| formula | space group | case | method | remark | result | expt. |
|---|---|---|---|---|---|---|
| FeB-type TiSi | Pnma | (010) surface, 3.6 Å film | GGA-PBEsol | - | WF 4.34 eV | - |
| SiGe | #166 | point defect P_{Ge}, under -1% of biaxial strain in the (0001) plane ({111} on the underlying cubic axes), 1 in 14 | MACE-MPA-0 (machine-learned potential) | - | substitutional energy -0.20 eV | - |
| Sr₆GaN₅ (strontium gallium nitride) | #193 | point defect C_{N} (3-fold site), 1 in 10 | GGA-PBEsol | doubtful: it includes the strain energy of another functional's geometry | substitutional energy 3.34 eV | - |
| cubic BaZrO₃ | - | point defect Ca_{Ba}, 1 in 7 | DFT-LDA | - | substitutional energy 0.71 eV | - |
| CsCl-type CsI | - | - | GGA-PBE | - | volume 50.9 Å3/atom | volume 47.62 Å³/atom (diffraction) |
| HfZrSnSe₆ (hafnium zirconium tin selenide) | #156 | - | PBE+D3(BJ) | - | lattice parameter a 3.765 Å; c-axis length 18.16 Å | - |
| CdS (cadmium sulfide) | - | (112̄0)-oriented slab, about 8 Å thick, with Te for the outermost S | GGA-PBE | - | IP 5.57 eV | - |
| Ba2LaCu3O7 | Pmmm | N substituting for O (site 4 of 4), 1 in 14 | GGA-PBE | - | substitutional energy 4.22 eV | - |
| SnSi₂Ge₃ | #119 | (100) facet, 4.1 Å film, hydrogen-capped | DFT-LDA | doubtful: it includes the strain energy of another functional's geometry | γ (relative to bulk and molecular H₂) 0.108 J m-2 | - |
| SiO₂ | - | (100)-oriented slab, about 13 Å thick | PBEsol+D3(BJ) | - | IP 8.56 eV | - |
| YSc₂AlN₄ (yttrium scandium aluminum nitride) | #119 | - | DFT-LDA | - | calculated E_gap 0.22 eV | - |
| Sn₅Si₄Ge | #160 | - | GFN1-xTB (tight binding) | - | mixing energy relative to SnGe and SnSi in the R3m structure -7.398 meV per atom | - |
| ullmannite-type PdSbS | #198 | (001) facet, 9.4 Å film | r²SCAN | doubtful: it includes the strain energy of another functional's geometry | surface formation energy 0.52 J m-2 | - |
| α-GeS | - | isolated sheet, 2 layers | DFT-LDA | - | IP 5.28 eV | GeS (orthorhombic layered, Pnma): ionisation energy 5.74 eV (XPS) |
| TaNi3 | Pmmn | (100) surface, 8.5 Å film | DFT-LDA | - | calculated E_gap 0.00 eV | - |
| Sb₂S₃ | #62 | isolated sheet, 2 layers | PBE+D3(BJ) | - | conduction band minimum below the vacuum level 4.13 eV | - |